Compound; Symmetry; Theory; Calculated band gap E_g [eV]; measured
Sn2K2Se5; #15; DD-r²SCANH with spin-orbit coupling; 2.0; -
V8AgCa7O16; #5; DFT-HSE06; 1.6; -
Nb3Al2C; P4132; DFT-PBEsol; 0.0; -
NiK2P2; #63; DFT-HSE06; 1.9; -
Zn2MgSe2S; #36; DD-r²SCANH with spin-orbit coupling; 3.7; -
AgZnGaS3; I-42d; DD-RSH-CAM with spin-orbit coupling; 3.0; -
Gd3InO6; R-3; DFT-HSE06; 5.0; -
Tl2S; #164; DFT-HSE06; 0.0; Tl2S (R-3): band gap = 1.2 eV
GeMo31S64; #187; r²SCAN+rVV10; 0.1; -
In7BiSb24S48; #8; HSE06+D3; 1.9; -
PbGaO(BO3); Pnma; DD-r²SCANH with spin-orbit coupling; 5.1; -
kilchoanite (Ca3Si2O7); -; DFT-HSE06; 6.4; -
Cs2ZnSnTe4; I-42m; an optimally tuned hybrid with spin-orbit coupling; 1.9; -
MgGa(HAsO4)(AsO4)·2H2O; #4; DFT-HSE06; 5.2; -
wadsleyite (Mg2SiO4); -; DFT-HSE06; 6.6; Mg2SiO4 (forsterite, Pnma): band gap = 8.7 eV (300 K, normal-incidence specular reflectance)
Rb2Pb2O3; I213; DFT-HSE06; 2.5; -
Rb3OF; C2/c; DFT-HSE06; 1.5; -
GaScO3; #12; DD-RSH-CAM with spin-orbit coupling; 6.8; -
In4NiLa; #63; DFT-r2SCAN; 0.0; -
Ga4Sb3As; #121; r²SCANh; 0.9; GaAs0.25Sb0.75 (alloy, F-43m): band gap = 0.68 eV (polycrystal, 300 K, optical)
double perovskite Ca3TeO6; -; DFT-HSE06; 5.5; -
MgCa2P2; #36; DFT-HSE06; 2.1; -
CuAlTe2; I-42d; DD-r²SCANH with spin-orbit coupling; 2.2; band gap = 2.06 eV
LiRbS; #129; DFT-HSE06; 3.8; -